Calculated properties

Compound, Space group, System, experiment, Functional, Remark, Result
MgZnSnO4, "Imma, no. 74", -, -, GLLB-SC, -, calculated E_gap 3.76 eV
Mo3S4Se2, -, two-dimensional crystal, -, PBEsol, -, average nearest-neighbor distance ⟨dNN⟩ 2.417 Å; height difference Δz between the highest and lowest atoms 3.285 Å; lattice parameter a 3.182 Å; lattice parameter b 16.52 Å; ⟨d⟩ from the Mo site to its 6 NNs 2.433 Å
ordered Si0.5Ge0.5, "R-3m, no. 166", +0.75% biaxial strain parallel to (0001), -, Tersoff (force field), -, "total energy per atom referenced to zero strain 1.476 meV atom⁻¹; average in-plane normal stress (+ tensile, − compressive) 1.468 GPa"
LiCrGe3O8, "Pc, no. 7", -, -, PBE+U, -, lattice parameter a 7.477 Å; lattice parameter b 5.581 Å; c lattice constant 10.81 Å; β (conventional cell) 128.9 degrees
tolbachite (cupric chloride), -, -, volume = 21.92 Å³/atom (diffraction), rev-vdW-DF2, -, mean atomic volume 21.4 A^3/atom
ordered Sn0.25Ge0.75Se, "Pm, no. 6", -1.5% biaxial strain parallel to (001), -, LDA, -, "total energy per atom referenced to zero strain 3.584 meV atom⁻¹; average in-plane normal stress (+ tensile, − compressive) -1.640 GPa"
Ta3WSi2, C2, -, -, AM05, -, mean atomic volume 15.4 A^3/atom
RhRuAl2, "P4/mmm, no. 123", in the RhCoAl2 lattice, -, WC, -, electronic density of states near the Fermi level (within about 0.2 eV) 0.375 states/eV per atom; mean Fermi speed 6.150 10⁵ m/s
MgGePBi, "R3m, no. 160", -1.6% [1-100] uniaxial strain, -, PBE, -, lattice parameter a 3.573 Å; density ρ 5.378 g/cm³; average nearest-neighbor distance ⟨dNN⟩ 2.604 Å; shortest Mg–neighbor distance in the first coordination shell 2.535 Å; distance from magnesium to the furthest atom in its first coordination sphere 2.535 Å
TiNbSi4, F222, -, -, PET-MAD-S 1.6 (machine-learned potential), -, mean atomic volume 14.2 A^3/atom
Ca2BiTaO6, "P2_1/c, no. 14", -, -, MACE-MPA-0+D3(BJ) (machine-learned potential), -, mean atomic volume 14.0 A^3/atom
Cs2SnICl5, "I4mm, no. 107", "(100) biaxial strain, ε∥ = +3%, ε⊥ = 0", -, HSE06@PBE, -, calculated lowest direct bandgap 2.783 eV
WSeTe, -, "two-dimensional crystal, +2.4% in-plane biaxial strain", -, r²SCAN, -, average nearest-neighbor distance ⟨dNN⟩ 2.613 Å; height difference Δz between the highest and lowest atoms 3.691 Å; shortest W–neighbor distance in the first coordination shell 2.550 Å; distance from tungsten to the furthest atom in its first coordination sphere 2.741 Å
TiWCo4, "R-3m, no. 166", -, -, MACE-MPA-0 (machine-learned potential), -, formation energy -0.13 eV atom⁻¹
ordered LiGa0.5Al0.5O2, "Pc, no. 7", +1% biaxial strain parallel to (001), -, MACE-MPA-0+D3(BJ) (machine-learned potential), -, "total energy per atom referenced to zero strain 1.163 meV atom⁻¹; average in-plane normal stress (+ tensile, − compressive) 1.747 GPa"
ordered ZnS0.25Se0.75, "P3m1, no. 156", -, -, AM05, -, mean atomic volume 22.3 A^3/atom
C15 HfZn2, Fd-3m, -, volume = 16.34 Å³/atom (diffraction), PBE, -, mean atomic volume 16.5 A^3/atom
TaNb2N3, R32, -3% biaxial strain in the (0001) plane, -, PBE, without LO-TO splitting, highest phonon wavenumber at q = 0 (without LO–TO splitting) 607 cm^-1
HfTi5N6, "P-1, no. 2", -1.2% biaxial strain parallel to (100), -, r²SCAN, -, distance from hafnium to the furthest atom in its first coordination sphere 2.182 Å; strain perpendicular to the (100) plane 0.538 %
NbW3O8, C222, -, -, PBEsol, -, density ρ 9.807 g/cm³; average nearest-neighbor distance ⟨dNN⟩ 1.979 Å; lattice parameter a 5.614 Å; lattice parameter b 8.297 Å; c lattice constant 5.615 Å; ⟨d⟩ from the W site to its 6 NNs 2.020 Å
NbSn2S3Se3, "P3m1, no. 156", -, -, r²SCAN, doubtful: it includes the strain energy of another functional's geometry, formation energy -0.60 eV atom⁻¹
Co3NiSi4, "R3, no. 146", -, -, MACE-MPA-0 (machine-learned potential), -, formation energy -0.58 eV atom⁻¹
Fe15Co, "Pm-3m, no. 221", -, -, PBE, doubtful: it includes the strain energy of another functional's geometry, formation energy 0.00 eV atom⁻¹
Ca2PF, "P-3m1, no. 164", -, -, PBE, -, mean atomic volume 22.8 A^3/atom
Ti2Si3C5, "P3m1, no. 156", at 5 gigapascals, -, SevenNet-0 (machine-learned potential), -, mean atomic volume 11.2 A^3/atom
ordered PtGe0.25Si0.75, "Pm, no. 6", +1% biaxial strain parallel to (001), -, PET-OMAD-S (machine-learned potential), -, mean atomic volume 15.3 A^3/atom
NbW2Mo2, "Cm, no. 8", "(001) biaxial strain, ε∥ = +3.6%, ε⊥ = 0", -, PET-MAD-S 1.6 (machine-learned potential), -, "total energy per atom referenced to zero strain 55.90 meV atom⁻¹; average in-plane normal stress (+ tensile, − compressive) 14.67 GPa"
CsRbFe4As4, Cmmm, "-3.6% biaxial strain in the (100) plane, other dimensions held", -, PBE, -, calculated E_gap 0.00 eV
ordered LiFeP0.5As0.5, "P4mm, no. 99", magnetic moments reversed on every other (100) plane, -, PBE, -, net spin moment 0.00 μB/atom
TaW2Mo, "P2/m, no. 10", +0.75% biaxial strain parallel to (001), -, PBEsol, -, mean atomic volume 16.1 A^3/atom
ordered Cd0.5Hg0.5Te, "R3m, no. 160", -, -, PBEsol, -, mean atomic volume 34.6 A^3/atom
ordered Sn0.25Si0.75, "P3m1, no. 156", in the GeSi3 lattice, -, LDA, -, electronic density of states near the Fermi level (within about 0.2 eV) 0.113 states/eV per atom